Computed values

| compound | symmetry | system | theory | remark | calculated minimum direct band gap [eV] | observed |
|---|---|---|---|---|---|---|
| alpha-cristobalite SiO2 | P43212 | (100) surface, 7.5 Å film | HSE06@PBE | - | 7.609 | bulk SiO2 (P42/mnm): optical gap = 8.75 eV (single crystal, 290 K, optical absorption threshold) |
| rutile (titanium dioxide) | - | (101)-oriented surface, 7.4-Å-thick slab | AM05 | - | 1.893 | bulk TiO2 (rutile, P42/mnm): smallest direct gap = 3.2 eV |
| CuPt-ordered GaAlAs2 | R3m | - | r2SCAN+rVV10 | - | 1.309 | - |
| RbKS3 | Cmc21 | (100) surface, 7.4 Å film | HSE06@PBE | - | 2.698 | - |
| In₂Ga₃PAs₄ | R3m | (11-20)-oriented surface, 6.1-Å-thick slab | HSE06+D3(BJ) | - | 1.265 | - |
| tin dioxide | P3₂21 | (0001)-oriented surface, 6.4-Å-thick slab | GGA-PBE | - | 1.484 | bulk SnO2 (tetragonal, P42/mnm): band gap = 3.54 eV (300 K) |
| zinc-blende Si₀.₅Ge₀.₅ | - | (110)-oriented surface, H-passivated thin film, t = 9.9 Å | DFT-LDA | - | 0.953 | - |
| NaCl-type barium selenide | - | (001)-oriented surface, 9.8-Å-thick slab | PBEsol+SOC | - | 1.652 | bulk BaSe (NaCl type, Fm-3m): smallest direct gap = 3.66 eV (single crystal, 2 K, direct gap at X point) |
| SrBi₂O₆ | P-31m | (11-20)-oriented surface, 8.4-Å-thick slab | HSE | - | 2.322 | - |
| rock-salt MgSe | Fm-3m | (001) surface, 10.9 Å film | GGA-PBEsol | - | 2.302 | bulk MgSe (zinc blende, F-43m): band gap = 4.05 eV (300 K) |
| Sn₃S₂Se₄ | Cm | - | HSEsol | - | 1.282 | - |
| lithium oxide | Fm-3m | (111)-oriented surface, 15.9-Å-thick slab | PBE+D3(BJ) | - | 2.929 | - |
| In₂Ga₂AlP₅ | R3m | (11-20)-oriented surface, 4.0-Å-thick slab | r²SCAN | - | 2.362 | - |
| SrGaSiH | P3m1 | (11-20)-oriented surface, 8.4-Å-thick slab | rSCAN | - | 0.858 | - |
| AlTaO4 | Pbcn | (010) surface, 5.6 Å film | GGA-PBE | - | 4.451 | - |
| alpha-lead(II) oxide | - | - | PW91 | - | 2.208 | smallest direct gap = 2.84 eV (300 K, optical absorption) |
| BiSbSe₃ | Pnma | (100)-oriented surface, 11.6-Å-thick slab | PW91 | - | 1.060 | - |
| arsenic triselenide | R-3m | freestanding sheet, thickness of 3 layers | HSE06+D3(BJ) | - | 0.748 | bulk As2Se3 (phase not stated): smallest direct gap = 2.0 eV (single crystal, 300 K, optical absorption) |
| KMo₃S₃ | P6₃/m | (0001)-oriented surface, 4.4-Å-thick slab | HSE | - | 0.832 | - |
| chalcopyrite copper gallium diselenide | I-42d | - | GGA-PBE | - | 0.268 | band gap = 1.7 eV (experimental value quoted from Samanta) |
| K₂PtC₂ | P-3m1 | (11-20)-oriented surface, 10.2-Å-thick slab | GGA-PBEsol | - | 0.629 | - |
| cubic mercury telluride | F-43m | (110)-oriented surface, 9.4-Å-thick slab | HSE | - | 1.188 | bulk HgTe (F-43m): band gap = 0 eV (a semimetal, at an unstated temperature) |
| PbSnSeTe | R3m | - | HSE06@PBE | - | 0.164 | - |
| indium oxide | - | film with its surfaces parallel to the (0001) planes, t ≈ 10 Å, outermost In atoms replaced with Y | PBE0@PBE | - | 4.087 | - |
| Bi₂Sb₂SeTe₅ | Pm | freestanding sheet, thickness of 2 layers | HSE06@PBE | - | 0.758 | - |
| Ga3PAs2 | Imm2 | (100) surface, 3.9 Å film | HSE03 | - | 2.328 | - |
| RbLuSe₂ | R-3m | (11-20)-oriented surface, 8.3-Å-thick slab | PBE+D3(BJ) | doubtful: the cell isn't fully relaxed | 2.151 | - |
| WMoS₂Se₂ | Cm | freestanding sheet, number of layers: 1 | GGA-PBEsol | - | 1.519 | WMoS2Se2 (alloy, P63/mmc): optical gap = 1.74 eV (nanostructure, UV-Vis absorbance) |
| SrZnO2 | Pnma | - | vdW-DF-C09 | - | 2.345 | SrZnO2 (Pnma): band gap = 3.95 eV (nanostructure, optical absorption edge) |
| 3C-silicon carbide | - | (110)-oriented surface, H-passivated thin film, t = 6.2 Å | HSE06@PBE | - | 3.433 | bulk SiC (cubic, F-43m): smallest direct gap = 6.0 eV (300 K) |
| In₂GaAs₃ | P3m1 | - | HSE | - | 0.414 | - |
| antifluorite Mg2Sn | Fm-3m | (111) surface, 3.9 Å film | r²SCAN | - | 1.109 | bulk Mg2Sn (Fm-3m): smallest direct gap = 1.2 eV |